Computed values

HSE06+D3 run on Ca₄TiN₄ [P-1, triclinic] finished: magnetic moment = 0.00 μB/atom
r2SCAN, from the optical spectrum run on CoHf2N2 [I4/mmm] finished: conduction-electron plasma energy = 4.10 eV
r2SCAN's bands fitted to HSE06's (with spin-orbit coupling) run on CuBe₂GaS₄ [I-42m, tetragonal] finished: energy gap Eg of the band structure used, at the HSE06+SOC level = 3.40 eV
r2SCAN meta-GGA run on BaBPO₅ [P3₂21, trigonal] finished: V/N = 12.9 Å³ per atom; vs experiment: volume = 12.92 Å³/atom (diffraction)
r2SCAN meta-GGA run on MnNi₃Ga [I4/m, tetragonal] finished: V/N = 11.6 Å³ per atom
HSE06 hybrid DFT run on PbGeO₄ [I-4, tetragonal] finished: computed bandgap energy = 3.19 eV
r2SCAN with the gap of HSE06, with independent particles run on Zn₂Sn₂Sb₃As [C2, monoclinic], gap: HSE06 finished: film thickness required to reach an optical density of 3 at 193 nm = 47 nm, optical constant n of the film at a wavelength of 193 nm = 1.08, film k at 193 nm = 2.37
r2SCAN meta-GGA run on Y₂Mn₅Co₁₂ [R3m, rhombohedral], wavelength: 633, thickness: 10 finished: b* value = 0.0, chroma in the L*a*b* color space = 1, α_sol (flat surface) = 39 %, visible light transmission (VLT) at 10 nm film thickness = 20 %, width of the photon-energy range with indefinite permittivity = 0.00 eV, variation of reflectance R with polarisation at 633 nm = 1 points
r2SCAN meta-GGA run on Pr₄SiSe₃ [I4/mmm, tetragonal] finished: theoretical density = 6.19 g cm⁻³, energy above the lowest-energy combination of other phases = -4 meV/atom, density of states at the Fermi energy = 0.36 per eV per atom
r2SCAN+U run on Fe₂Al₂Sb₂O₉ [Pbam, orthorhombic] finished: theoretical density = 4.79 g cm⁻³, energy above the lowest-energy combination of other phases = 40 meV/atom
perturbation theory (r2SCAN) run on Mg₄TeSe₃ [Pmn2₁, orthorhombic], temperature: 900, bands: hse06, carriers: electrons, doping: 19 finished: high-frequency dielectric constant ε∞ used in the AMSET calculation = 4.5
HSE06 hybrid DFT run on LiNiMnO₄ [Imma, orthorhombic], temperature: 300 (remark: without scattering by spins) finished: lattice contribution to the thermal conductivity at 300 K, maximum over all directions (Boltzmann transport, HSE06) = 25.84 W/mK, direction-averaged LTC in the isotopically pure limit at 300 K (phonon BTE at the HSE06 level) = 23.70 W/mK, κph(300 K) along a from HSE06 Boltzmann transport calculations = 24.55 W/mK, bb component of the lattice thermal conductivity tensor at 300 K (BTE with HSE06 force constants) = 25.84 W/mK, HSE06 κph(300 K) along the crystallographic c axis from the Peierls–Boltzmann equation = 19.14 W/mK